First-principles data

* wurtzite InP: r2SCAN+rVV10 G-modulus 33 GPa, elastic modulus 86 GPa; vs measured: InP (F-43m): shear modulus = 34.3 GPa (isotropic average of measured elastic constants); InP (zincblende, F-43m): Young's modulus = 93.8 GPa (isotropic polycrystal average)
* BaIn2Te4 [Cccm]: r²SCAN B0 21 GPa
* AgZnGaTe3 [C222_1], temperature: 300, grain: 20: r2SCAN+rVV10 κL along c at 300 K (r2SCAN-BTE) 2.84 W/m·K
* Ca3Te2S [C2/c]: r2SCAN+rVV10 B0 46 GPa
* CaLa2Se4 [Fd-3m]: r2SCAN+rVV10 G-modulus 11 GPa, elastic modulus 29 GPa
* LaPd3S4 [Pm-3n]: anisotropic Eliashberg theory in r2SCAN anisotropic Migdal–Eliashberg critical temperature Tc calculated with r²SCAN 0.6 K
* rhombohedral double perovskite La2NiMnO6: r²SCAN largest site-resolved magnetic moment 2.63 μ_B, volume magnetization μ0M 0.50 T, energy of the lowest non-ferromagnetic order relative to the ferromagnetic state 28 meV per magnetic atom; vs measured: La2NiMnO6 (B-site ordered monoclinic double perovskite, P21/c): saturation moment per atom = 0.425 μB (ceramic, 10 K, SQUID-VSM magnetometry); La2NiMnO6 (double perovskite): ordered moment = 3 μB (ceramic, for Mn, neutron diffraction)
* BaSi2-type SrGe2: HSE06 with spin-orbit coupling where it matters, at 300 K electron density-of-states effective mass (HSE06) 1.19 m0